Calculated properties

NiTi2O5 (nickel titanium oxide) (space group #63), (0 0 1) facet, d_slab = 14.8 Å | hybrid DFT (HSE06) | largest spin moment on one atom 1.733 μB
Ta3As (tantalum arsenide) (space group #82), (1 1 0) facet, d_slab = 14.5 Å | r2SCAN+SOC (remark: doubtful: it includes the strain energy of another functional's geometry) | surface energy 1.91 J/m²
Zn2ZrTi3O10 (zinc zirconium titanium oxide) (space group #8) | DFT-PBEsol | formation energy -2.74 eV per atom
(1 0 1) Co5GeSi4 surface (space group #83), d_slab = 9.7 Å | DFT (LDA) | density of states within about 0.2 eV of the Fermi level 0.746 states/eV per atom
MgCd2ZnTe4 (magnesium cadmium zinc telluride) (space group #6), point defect Al_Zn, 1 in every 4 substituted | DFT-PBEsol (remark: doubtful) | net spin moment of the cell 0.142 μB | largest spin moment on one atom 0.033 μB
BaAgO2 (barium silver oxide) (space group #123), neutral point defect Va_Ag, supercell size: 32 atoms | DFT (r2SCAN) | density of states within about 0.4 eV of the Fermi level 0.408 states/eV per atom
As4In6PSb (space group #156), neutral point defect Va_In (site 2 of 6), supercell size: 36 atoms | PBE0 (remark: doubtful: the moment doesn't fit the electron count, so bands are partly filled on this k-mesh) | calculated widest gap near the Fermi level 0.379 eV | calculated gap between filled and empty levels 0.000 eV | net spin moment of the cell 2 μB | largest spin moment on one atom 0.393 μB
intermetallic TiW2Mo4Al (space group #166), neutral point defect Al_Ti, supercell size: 32 atoms | DFT (r2SCAN) | density of states within about 0.4 eV of the Fermi level 0.804 states/eV per atom
intermetallic Ni4CoAu2In3 (space group #6) | optB88-vdW | calculated band gap 0.00 eV
B4InN4P (space group #160) | hybrid DFT (HSE06) | bulk modulus 235 GPa
Nb4S11Se (space group #6) | rev-vdW-DF2 | density of states within about 0.4 eV of the Fermi level 0.238 states/eV per atom
intermetallic MoRh4Pt4 (space group #139) | MACE-MPA-0 (machine-learned potential) | formation energy -0.17 eV per atom
AsCa2MgP (space group #36) | GLLB-SC | electron effective mass 0.40 electron masses
Mg3Ga2O6 (magnesium gallium oxide) (space group #160), neutral point defect Va_Mg (site 1 of 3), supercell size: 33 atoms | revPBE0 | calculated widest gap near the Fermi level 1.986 eV | calculated gap between filled and empty levels 0.000 eV | net spin moment of the cell 2 μB | largest spin moment on one atom 0.667 μB
KLaSn2O6 (space group I-42m) | DFT (r2SCAN) | formation energy -2.38 eV per atom
intermetallic Co4Pd3 (space group #156), point defect Cd_Pd (site 1 of 6), doped with 16.7% cadmium | DFT (r2SCAN) | density of states within about 0.4 eV of the Fermi level 0.826 states/eV per atom | spin polarisation near the Fermi level -66.42 % | net spin moment of the cell 17.17 μB | largest spin moment on one atom 2.185 μB
Rb3NaW2O8 (rubidium sodium tungsten oxide) (space group #164), point defect As_O (2-fold site), 1 in every 16 substituted | hybrid DFT (HSE06) (remark: doubtful: the cell's symmetry or starting geometry may have kept it from a lower structure) | calculated widest gap near the Fermi level 2.467 eV | calculated gap between filled and empty levels 0.874 eV
intermetallic Pt3Ag2 (space group #1), point defect Mg_Ag (site 3 of 4), 1 in every 12 substituted | r2SCAN+rVV10 | substitution energy -2.02 eV
In6Al5GeP10Sb2 (space group P3m1), middle pair | DFT (LDA) | density of states within about 0.4 eV of the Fermi level 0.131 states/eV per atom
intermetallic MgPtNiAl (space group #216) | DFT (LDA) | density of states within about 0.2 eV of the Fermi level 0.476 states/eV per atom | mean Fermi velocity 6.743 10⁵ m/s
K2YSbTe4 (space group P2/m), neutral Y-on-Sb antisite, 32-atom cell, from the pure elements | DFT-PBEsol | formation energy -3.59 eV
A15 IrNb3, point defect Ge_Nb, 1 in every 24 substituted | DFT (r2SCAN) | substitution energy 0.45 eV
(11-20) intermetallic HfAuZn4 surface (space group #191), d_slab = 4.3 Å | DFT (r2SCAN) | density of states within about 0.2 eV of the Fermi level 0.635 states/eV per atom
Cu2HgGeSSe3 (space group Cm), Ag substituting for Cu, 1 in 8 | DFT-PBEsol | substitution energy 0.33 eV
beta-lead(IV) oxide (space group #136), point defect Pt_Pb, 1 in every 8 substituted | MACE-MPA-0 (machine-learned potential) | substitution energy 1.19 eV
NaInSi2O6 (space group C2/c) | HISS | calculated band gap 6.71 eV
Co2FeSi (space group Fm-3m) | DFT (r2SCAN) | density of states within about 0.4 eV of the Fermi level 0.389 states/eV per atom | spin polarisation near the Fermi level -29.92 % | largest spin moment on one atom 3.055 μB; vs experimental value: ordered moment 2.6 μB (L2_1 full Heusler, for Fe, 300 K, XMCD at L2)
Al2CaO6Si (space group #9), point defect Sn_Al (6-fold site), 1 in every 8 substituted | DFT-PBEsol | calculated widest gap near the Fermi level 2.808 eV | calculated gap between filled and empty levels 0.000 eV
MgCd3Zn2S6 (space group P31m), (10-10) surface, 17.9 Å film | HSE12 | ionization energy 6.94 eV
Ag2CuVTe4 (silver copper vanadium telluride) (space group #111), neutral point defect Va_Cu, vs. pure elements, 32 atoms/cell | DFT-PBEsol (remark: doubtful) | formation energy 0.61 eV
intermetallic ScNbCo4 (space group #216), neutral point defect Nb_Sc, vs. pure elements, 24 atoms/cell | vdW-DF-cx (remark: doubtful: it includes the strain energy of another functional's geometry) | formation energy 0.64 eV
(0 0 1) intermetallic YNi2Zn4 surface (space group #136), d_slab = 10.1 Å | DFT (r2SCAN) | surface energy 1.53 J/m²